{"formula": "cubic cadmium fluoride", "xc": "GGA-PBE", "calculated bandgap energy [eV]": 3.06, "experimental value": "band gap = 8.0 eV (approximate value)"}
{"formula": "TiRuSr2O6", "sg": "P4/mmm, #123", "xc": "GGA-PBEsol", "N(E) within ~0.2 eV of EF [states/eV per atom]": 0.362, "spin polarisation near the Fermi level [%]": 20.66}
{"formula": "Ni3Ru3Fe2", "sg": "Pmmm, #47", "xc": "GGA-PBE", "magnetic moment per atom [μB/atom]": 0.78}
{"formula": "Sn3GeS4Se4", "sg": "P-3m1", "xc": "GLLB-SC", "mh* (harmonic average over directions) [m_0]": 0.556}
{"formula": "BaCsI3", "sg": "Pm-3m, #221", "xc": "TPSS", "remark": "doubtful", "mh* (harmonic average over directions) [m_0]": 1.764}
{"formula": "In4BAsSb4", "sg": "R3m, #160", "xc": "GGA-PBE", "formation energy from the elements [eV/atom]": 0.12}
{"formula": "ordered ZnS0.5Se0.5", "sg": "P-4m2, #115", "xc": "r²SCAN", "remark": "doubtful: it includes the strain energy of another functional's geometry", "E − E(P3m1) [meV per atom]": -3.82}
{"formula": "InGaAlSb3", "sg": "P3m1", "case": "+2.25% uniaxial strain along [1-100], other dimensions held", "xc": "PW91", "calculated bandgap energy [eV]": 0.00}
{"formula": "ZrSSe", "sg": "R3m, #160", "xc": "LAK", "remark": "doubtful: it includes the strain energy of another functional's geometry", "formation energy from the elements [eV/atom]": -1.43}
{"formula": "gamma-yttrium disilicate", "case": "(001) plane strained biaxially by -2.25%, remaining dimensions unchanged", "xc": "HSE06@PBE", "calculated minimum direct band gap [eV]": 7.097}
{"formula": "InBP2", "sg": "P-4m2, #115", "case": "biaxial ε∥ = +1.5%, (001) plane", "xc": "r²SCAN", "V/N [A^3/atom]": 18.2}
{"formula": "Mn3Fe4Co", "sg": "C2/m", "case": "+2% uniaxial strain along [100], other dimensions held", "xc": "GGA-PBEsol", "remark": "doubtful", "mean nearest-neighbour distance [Å]": 2.425, "shortest Fe–X distance (X in the first shell) [Å]": 2.425, "longest center-to-vertex distance in the Fe coordination polyhedron [Å]": 2.438}
{"formula": "ordered Zn0.5Hg0.5I2", "sg": "P-4m2, #115", "case": "uniaxial strain ∥ [100]: -0.8%", "xc": "HSE06@PBE", "calculated bandgap energy [eV]": 2.48}
{"formula": "TiWRuCu", "sg": "P4mm", "xc": "GGA-PBEsol", "V/N [A^3/atom]": 14.0}
{"formula": "ZnSnSe2", "sg": "R-3m, #166", "xc": "GGA-PBEsol", "V/N [A^3/atom]": 22.1}
{"formula": "Ga5PAs2Sb2", "sg": "R3m, #160", "case": "under an applied pressure of 6 GPa", "xc": "GGA-PBE", "V/N [A^3/atom]": 23.4}
{"formula": "Pb2Si3C2Ge3", "sg": "Imm2, #44", "xc": "GGA-PBE", "N(E) within ~0.2 eV of EF [states/eV per atom]": 0.279}
{"formula": "Fe2Co2BC", "sg": "Pm", "case": "-1.5% uniaxial strain along [100]", "xc": "GGA-PBEsol", "magnetic moment per atom [μB/atom]": 0.72}
{"formula": "β-HgS", "sg": "F-43m", "xc": "Stillinger-Weber (force field)", "V/N [A^3/atom]": 25.1, "experimental value": "volume = 25.05 Å³/atom (diffraction)"}
{"formula": "alpha-sodium aluminate", "sg": "R-3m, #166", "case": "biaxial ε∥ = +1.2%, (0001) plane", "xc": "PET-OMat-S (machine-learned potential)", "V/N [A^3/atom]": 10.0}
{"formula": "ordered Ge0.25Si0.75", "sg": "R3m, #160", "case": "biaxial ε∥ = -1.5%, (0001) plane", "xc": "GGA-PBEsol", "unit cell dimension a [Å]": 3.822, "lattice constant c [Å]": 19.12, "density [g/cm3]": 3.231, "mean nearest-neighbour distance [Å]": 2.349, "shortest Si–X distance (X in the first shell) [Å]": 2.343, "longest center-to-vertex distance in the Si coordination polyhedron [Å]": 2.397}
{"formula": "In5Al2Sb7", "sg": "R3m", "xc": "MACE-MPA-0 (machine-learned potential)", "remark": "without LO-TO splitting", "maximum zone-center phonon frequency (no LO-TO splitting) [cm^-1]": 280}
{"formula": "TiSiC2", "sg": "P3m1, #156", "case": "biaxial ε∥ = -1%, (11-20) plane", "xc": "GGA-PBEsol", "V/N [A^3/atom]": 11.5}
{"formula": "GaSbSe3", "case": "2D form", "xc": "optB86b-vdW", "remark": "doubtful", "ionisation energy [eV]": 5.66}